rev-vdW-DF2 gives Sn2S2TeSe in Pmc2_1, #26 a reflectance at 589 nm of 34.51 %, a refractive index at 589 nm of 3.122, an extinction coefficient at 589 nm of 1.441, a refractive index at 193 nm of 1.344 and an extinction coefficient at 193 nm of 2.267.
DFT (PBEsol) predicts that Cs4H2FBr in Pmmm, #47 has an energy of formation of -1.21 eV per atom.
r2SCAN+D3(BJ) gives a neutral N vacancy (next to 4 In) in In3AlN2P2 in Amm2 (32-atom cell, from the pure elements) a defect formation energy of 1.02 eV.
r2SCAN meta-GGA gives Cu4In4Se5S3 in Imm2, #44 a median energy of the optical transitions of 3.783 eV and an energy of mixing from CuInS2 and CuInSe2 in the P-4m2 structure of 5.910 meV/atom.
PET-OMat-S (machine-learned potential) gives a substitutional hafnium impurity at the strontium site in SrAgCu2Sb2 in P-3m1, #164 (1 in 4) a substitution energy of 1.73 eV.
PET-OMat-S (machine-learned potential) gives a neutral Sn vacancy in Hf6RhSn2 in P-62m (27-atom cell, from the pure elements) a defect formation energy of 2.98 eV.
HSE06 hybrid DFT gives a (0001) slab of Mg2PtSn in P6_3/mmc, #194 (16.9 Å film) a work function of 2.63 eV.
rVV10 gives a nanosheet of MgTeMoO6 in P2_12_12, #18 (2 layers) an ionization potential of 8.11 eV.
r2SCAN meta-GGA gives Ba3Pt7B2 in C2/m a lattice constant a of 9.872 Å, a lattice constant b of 5.700 Å and a lattice constant c of 8.561 Å.
DFT-LDA predicts that a (100) slab of MnFeSn4 in I422, #97 (12.9 Å film) has a net moment of 0.59 μB per atom.
HISS predicts that a (10-10) slab of beta2-Na2ThF6 (15.6 Å film) has a calculated band gap of 9.56 eV.
DFT-LDA gives a substitutional gold impurity at the zinc site (site 2 of 5) in Ca2Zn7Ga in P-4m2, #115 (14.3% Au) a density of states within about 0.4 eV of the Fermi level of 0.414 states/eV per atom.
HSE06 hybrid DFT predicts that a film with its surfaces parallel to the (110) planes of MgPtIn (about 11 Å thick) has a density of states within about 0.2 eV of the Fermi level of 0.423 states/eV per atom.
DFT-LDA predicts that a neutral missing gold atom in Ni2AuInSb in P3m1, #156 (45-atom cell, from the pure elements) (remark: doubtful: it includes the strain energy of another functional's geometry) has a defect formation energy of 1.12 eV.
r2SCAN meta-GGA predicts that a neutral chromium antisite on the titanium site in TiCr2Mn in F-43m, #216 (32-atom cell) has a density of states within about 0.4 eV of the Fermi level of 0.657 states/eV per atom.
SevenNet-0 (machine-learned potential) predicts that a (100) slab of PrCo2Si2 in I4/mmm, #139 (3.9 Å film) has a surface energy of 1.50 J/m².
vdW-DF3-opt1 gives a substitutional hafnium impurity at the niobium site in Nb2MoZn in P4/mmm, #123 (1 in 16) a density of states within about 0.4 eV of the Fermi level of 0.588 states/eV per atom.
r2SCAN meta-GGA predicts that a (10-10) slab of FeCoNi2 in P-3m1, #164 (6.4 Å film) has a net moment of 1.53 μB per atom.
HSE06 hybrid DFT gives a neutral Sn-on-I antisite (4-fold site) in HgTl2SnI4 in C2/m (24-atom cell, from the pure elements) (remark: doubtful: it includes the strain energy of another functional's geometry) a defect formation energy of 3.28 eV.
HSE06 hybrid DFT gives a (100) slab of Ba2InO3F in P4/nmm, #129 (4.2 Å film) a calculated band gap of 3.03 eV. In the lab, bulk Ba2InO3F (P4/nmm) shows a band gap of 4.28 eV (powder, diffuse reflectance).
SCAN predicts that HfAu4Zn3 in Cmmm has a density of states within about 0.4 eV of the Fermi level of 0.372 states/eV per atom.
PET-OMat-S (machine-learned potential) gives a substitutional nickel impurity at the platinum site in PtB in R-3m, #166 (1 in 14) a substitution energy of 0.44 eV.
HSE06 hybrid DFT gives BeY3CrS7 in P6_3, #173 (remark: not the ground state) a calculated widest gap near the Fermi level of 1.895 eV, a calculated gap between filled and empty levels of 1.895 eV and a largest spin moment on one atom of 3.020 μB.
WC predicts that a (11-20) slab of BeZnS2 in Cm, #8 (5.4 Å film) has an electron affinity of 3.58 eV.
r2SCAN+D3(BJ)-ATM predicts that a (110) slab of Cu5P2 in Ibam, #72 (10.2 Å film) has a density of states within about 0.2 eV of the Fermi level of 0.372 states/eV per atom.
r2SCAN meta-GGA gives a sheet of Mo3S2Se4 in Cm (1 layer) (remark: doubtful) an electron affinity of 3.87 eV.
r2SCAN+SOC predicts that the (100) surface of MgHfZn in P4/nmm (6.4 Å film) has a work function of 3.54 eV.
r2SCAN+rVV10 predicts that a substitutional zirconium impurity at the hafnium site in Hf6NO in P-31c, #163 (8.33% Zr) has a density of states within about 0.4 eV of the Fermi level of 0.489 states/eV per atom.
DFT (PBEsol) predicts that a (11-20) slab of CuHfNS in R-3m, #166 (5.4 Å film) has an ionization potential of 4.78 eV.
r2SCAN meta-GGA predicts that Sn2Te2Se in R-3m, #166 (remark: doubtful: it includes the strain energy of another functional's geometry) has an energy of formation of -0.28 eV per atom.
r2SCAN meta-GGA predicts that a substitutional zirconium impurity at the hafnium site in Hf2Si in I4/mcm, #140 (1 in 16) has a substitution energy of -0.05 eV.
PET-MAD-S 1.6 (machine-learned potential) predicts that As substituting for Ge (site 3 of 5) in Ge5Si2C in Pm (1 in 20) has a substitution energy of 0.39 eV.